Cu2ZnSiTe2S2 (Fmm2, No. 42) by DFT (r2SCAN) -> gap slope with pressure 15.4 meV/GPa, theoretical gap slope with log volume -1.02 eV, theoretical least direct gap slope with log volume -1.02 eV, hydrostatic bulk modulus 66.6 GPa
TiWO4 (Cmmm, No. 65) by r2SCAN+U -> gap slope with pressure -5.2 meV/GPa, theoretical gap slope with log volume 1.33 eV, theoretical least direct gap slope with log volume 1.00 eV, log moment slope with log volume 0.51, hydrostatic bulk modulus 254 GPa
Co10Ge3O16 (R-3m, No. 166) by r2SCAN+U -> gap slope with pressure 23.1 meV/GPa, theoretical gap slope with log volume -4.22 eV, theoretical least direct gap slope with log volume -3.81 eV, log moment slope with log volume 0.07, hydrostatic bulk modulus 182 GPa
C12H17ClFNO (P21) by r2SCAN+rVV10 -> gap slope with pressure -88.5 meV/GPa, theoretical gap slope with log volume 1.26 eV, theoretical least direct gap slope with log volume 1.23 eV, hydrostatic bulk modulus 14.3 GPa
C40 CrSi2 by DFT (r2SCAN) -> gap slope with pressure 2.0 meV/GPa, theoretical gap slope with log volume -0.43 eV, theoretical least direct gap slope with log volume -1.20 eV, hydrostatic bulk modulus 216 GPa [experiment: bulk modulus 172 GPa (single crystal)]
Ca2ZnAsN (P21/m, No. 11) by DFT (r2SCAN) -> gap slope with pressure -13.7 meV/GPa, theoretical gap slope with log volume 0.87 eV, theoretical least direct gap slope with log volume -4.29 eV, hydrostatic bulk modulus 63.4 GPa
CsCrCl3 (C2/c, No. 15) by r2SCAN+U+rVV10 -> gap slope with pressure -64.6 meV/GPa, theoretical gap slope with log volume 1.25 eV, theoretical least direct gap slope with log volume 1.11 eV, log moment slope with log volume 0.09, hydrostatic bulk modulus 19.4 GPa
AgNiP4O12 (C2/c, No. 15) by r2SCAN+U -> gap slope with pressure -7.3 meV/GPa, theoretical gap slope with log volume 0.39 eV, theoretical least direct gap slope with log volume 0.54 eV, log moment slope with log volume -0.03, hydrostatic bulk modulus 52.9 GPa
Na2InF5 (Cmcm, No. 63) by DFT (r2SCAN) -> gap slope with pressure 18.0 meV/GPa, theoretical gap slope with log volume -0.71 eV, theoretical least direct gap slope with log volume -0.80 eV, hydrostatic bulk modulus 39.3 GPa
Mg2SnSiN4 (I-42m) by DFT (r2SCAN) -> gap slope with pressure 39.2 meV/GPa, theoretical gap slope with log volume -6.43 eV, theoretical least direct gap slope with log volume -6.85 eV, hydrostatic bulk modulus 164 GPa
BiCuTe2 (Pnma, No. 62) by r2SCAN+rVV10 -> gap slope with pressure -25.3 meV/GPa, theoretical gap slope with log volume 1.04 eV, theoretical least direct gap slope with log volume -0.27 eV, hydrostatic bulk modulus 41.3 GPa
NaEuCr2O8 (I-4m2, No. 119) by DFT (r2SCAN) -> gap slope with pressure 21.9 meV/GPa, theoretical gap slope with log volume -1.51 eV, log moment slope with log volume 0.23, hydrostatic bulk modulus 68.8 GPa